DFT results

1. Cu3SbSe4 (P-43m): r²SCAN formation energy -0.23 eV/atom; vs experiment: Cu3SbSe4 (I-42m): formation enthalpy -178.6 kJ/mol (powder, 298 K, EMF)
2. TiO$_2$ (P$\bar{3}$m1, No. 164): HSE formation energy -3.05 eV/atom; vs experiment: TiO2 (rutile, P42/mnm): formation enthalpy -944 kJ/mol (298 K)
3. CaB2N2H10 (C2): r2SCAN+rVV10 formation energy -0.50 eV/atom
4. orthorhombic FeVAs₂ (Pmc2₁): r²SCAN formation energy -0.34 eV/atom
5. CaNb2O6 (Pbcn): HSE formation energy -2.97 eV/atom; vs experiment: formation enthalpy -2664 kJ/mol, or -3.068 eV/atom (powder, 298.15 K)
6. ScHf$_3$N$_4$ (P6$_3$/mmc, No. 194), without spin polarization: r²SCAN formation energy -1.93 eV/atom
7. NbWSeS$_3$ (Pm, No. 6): r2SCAN+D4 formation energy -1.00 eV/atom
8. Cu$_2$ScTe$_3$ (C2/m, No. 12): r2SCAN+rVV10 formation energy -0.63 eV/atom
9. Ho2Ni2Si (C2/c): r²SCAN formation energy -0.68 eV/atom
10. GaZr$_6$N$_3$ (P2$_1$/m, No. 11): r²SCAN formation energy -1.30 eV/atom
11. InCl$_3$ (C2/m, No. 12): r²SCAN formation energy -1.40 eV/atom; vs experiment: formation enthalpy -537 kJ/mol (298 K)
12. Y$_2$O$_2$Te (I4/mmm, No. 139): r²SCAN formation energy -3.25 eV/atom
13. RhGeTe (Pbca, No. 61): r2SCAN+rVV10 formation energy -0.54 eV/atom
14. ZrVSi (P4/nmm, No. 129), without spin polarization: r²SCAN formation energy -0.81 eV/atom
15. Bi$_3$ScS$_6$ (R$\bar{3}$, No. 148): HSE06+D3 formation energy -0.80 eV/atom
16. KCu15Al16Se24S8 (P1): B3LYP formation energy -0.97 eV/atom
17. MgAl2Se2S2 (R-3m): r²SCAN formation energy -1.20 eV/atom
18. CuMgVO$_4$ (Cmcm, No. 63): r²SCAN formation energy -2.28 eV/atom
19. Zr$_2$Rh$_3$Pd$_3$ (Pmmm, No. 47): r²SCAN formation energy -0.76 eV/atom
20. V$_{64}$SnSi$_{31}$C$_{32}$ (P$\bar{6}$m2, No. 187): r²SCAN formation energy -0.57 eV/atom
21. PbNiO$_3$ (R3c, No. 161): r2SCAN+U formation energy -1.15 eV/atom
22. CsTmCdTe$_3$ (Cmcm, No. 63): r2SCAN+rVV10 formation energy -1.28 eV/atom
23. Al$_2$V$_4$O$_9$ (C2/c, No. 15): r2SCAN+U formation energy -2.78 eV/atom
24. VNi$_{27}$Si$_{26}$ (Pm$\bar{3}$m, No. 221), without spin polarization: r²SCAN formation energy -0.26 eV/atom